We ran r2SCAN+U on LiMnScF7 [Cc] and found that its ΔE_f is -3.45 eV per atom.
We ran r²SCAN on HfNb2B4 (hafnium niobium boride) [Immm, #71] and found that its cell volume per atom is 10.8 Å³ per atom.
We ran r²SCAN on HgTa2O6 (mercury tantalum oxide) [Fm-3m, #225] and found that its ΔE_f is -2.37 eV per atom.
We ran r²SCAN on LiAuF6 (lithium hexafluoroaurate) [P21/c, #14] and found that its magnetization M is 0.00 μ_B/atom.
When the Na-Cd-In compound NaCdIn [P-6m2, #187] is calculated with the RPA on formation and cohesion (on PBEsol's orbitals) (remark: from fcc In), the ACFDT-RPA formation energy is -0.13 eV per atom.
When LuFe2P2 (lutetium iron phosphide) [I4/mmm, #139] is calculated with r²SCAN, the calculated density is 8.81 g/cm³, the formation energy ΔE_cp relative to the most competing phases is 49 meV atom⁻¹, the crystal binding energy relative to isolated atoms is 4.95 eV per atom and the DOS at E_F is 0.38 per eV per atom.
When BaSO3 [P21/m] is calculated with r2SCAN+rVV10, the cell volume per atom is 16.0 Å³ per atom.
When Ba4Cu3ReO12 (barium copper rhenium oxide) [R-3m, #166] is calculated with r²SCAN, the ΔE_f is -1.92 eV per atom.
When Li2BaGeS4 [I-42m] is calculated with DD-r2SCANH with spin-orbit coupling, the computed VBM–CBM gap is 4.00 eV. Experiment gives it a band gap of 3.66 eV (tetragonal).
We ran r²SCAN on the Au-Ga compound Au2Ga3 [P63/mmc, #194] and found that its cell volume per atom is 18.8 Å³ per atom.
When Rb2HgF4 [Amm2] is calculated with HSE, the computed E_g^dir is 4.44 eV.
We ran r²SCAN on the (1 1 1) facet of Sc-Co compound ScCo [Pm-3m, #221] and found that its electron work function is 3.34 eV.
When AgI (silver(I) iodide) [I4/mmm, #139] is calculated with HSE, the computed VBM–CBM gap is 1.13 eV. Experiment gives AgI (cubic) a band gap of 2.8 eV.
When CaCrF5 [C2/c] is calculated with r2SCAN+rVV10, the magnetization M is 0.00 μ_B/atom.
When the Au-In compound Au3In [R-3m, #166] is calculated with r²SCAN, the cell volume per atom is 18.4 Å³ per atom. Experiment gives Au3In (Pmmn) a volume of 17.98 Å³/atom (diffraction).
When SnP2S6 [R3, #146] is calculated with HSE06+D3, the computed VBM–CBM gap is 2.30 eV. Experimentally, it has a band gap of 2.3 eV (layered rhombohedral R3, single crystal, UV-Vis-NIR transmission).
We ran r²SCAN on KYCu2As2 [P-3m1] and found that its cell volume per atom is 21.7 Å³ per atom.
We ran r²SCAN on o-Ni4B3 and found that its cell volume per atom is 8.2 Å³ per atom. Measurements on Ni4B3 (Pnma) find a volume of 8.36 Å³/atom (diffraction).
When L10 NiMn is calculated with GGA-PBE, the computed VBM–CBM gap is 0.00 eV. As measured, NiMn (L1_0, P4/mmm) has a band gap of 0 eV (a metal, no gap).
We ran r2SCAN+rVV10 on LuSI [Pmmn, #59] and found that its magnetization M is 0.00 μ_B/atom.
When LaOI (lanthanum oxyiodide) [P4/nmm, #129] is calculated with HSE06+D3, the computed E_g^dir is 4.41 eV, the calculated density is 6.33 g/cm³ and the formation energy ΔE_cp relative to the most competing phases is -182 meV atom⁻¹. When LaOI (P4/nmm) is measured, the optical gap is 4.82 eV (powder, diffuse reflectance edge).
We ran r2SCAN+U on BaMn5O6 (barium manganese oxide) [P31m, #157] and found that its maximum magnetic moment on an individual atom is 4.00 μB, its magnetic polarization J is 0.00 T and its energy advantage of parallel spin alignment over the best alternative arrangement is -108.3 meV per magnetic atom.
We ran r2SCANh on RbLaF4 (rubidium lanthanum fluoride) [P4/mmm, #123] and found that its magnetization M is 0.00 μ_B/atom.
We ran r2SCAN+U+rVV10 on brownmillerite-type FeMnCa2O5 and found that its maximum magnetic moment on an individual atom is 3.66 μB, its magnetic polarization J is 0.00 T and its energy advantage of parallel spin alignment over the best alternative arrangement is -122 meV per magnetic atom.